Simulation summary

| Formula | Space group | System | measured | Method | Atomic volume [A^3/atom] |
|---|---|---|---|---|---|
| triclinic RbHgBiBrCl5 | P1, #1 | - | - | DFT (r2SCAN) | 35.1 |
| rhombohedral Li4AuBr5 | R3m, #160 | - | - | DFT (r2SCAN) | 25.9 |
| rhombohedral Cs2SnHgBr6 | R-3, #148 | +1.2% equibiaxial strain in (0001) | - | vdW-DF | 38.7 |
| rock-salt CdS | Fm-3m, #225 | - | CdS (F-43m): volume 24.81 Å³/atom (diffraction) | SevenNet-0 (machine-learned potential) | 20.9 |
| monoclinic InAl3Bi4 | Cm, #8 | - | - | hybrid DFT (HSE06) | 33.5 |
| orthorhombic Li2SnO3 | Cmmm, #65 | +1.2% strain applied along the [100] axis | - | hybrid DFT (HSE06) | 10.3 |
| CuAu-type CuInSe2 | - | - | CuInSe2 (I-42d): volume 24.26 Å³/atom (diffraction) | DFT (PBEsol) | 24.1 |
| Li3RhO4 | Cmmm | - | - | revPBE0 | 9.0 |
| tetragonal TaNiCuSi2 | I-4m2, #119 | - | - | DFT (PBEsol) | 12.9 |
| trigonal Hf3C2P | P-3m1, #164 | - | - | DFT (r2SCAN) | 14.2 |
| cubic NbV3C4 | Pm-3m, #221 | - | - | GFN1-xTB (tight binding) | 8.8 |
| AsO2 | Im-3m | - | AsO2 (Pnma): volume 13.63 Å³/atom (diffraction) | HSE06+D3(BJ) | 10.4 |
| monoclinic Cd4Hg2Se4TeS | Cm, #8 | - | - | optB88-vdW | 30.8 |
| tetragonal MgYZn2In | I-4m2, #119 | - | - | AM05 | 20.3 |
| rhombohedral Cd3MgSeTe3 | R3m, #160 | - | - | DFT (LDA) | 31.8 |
| triclinic Ta3Nb5AlGaGe2 | P1, #1 | - | - | HSE12s | 16.8 |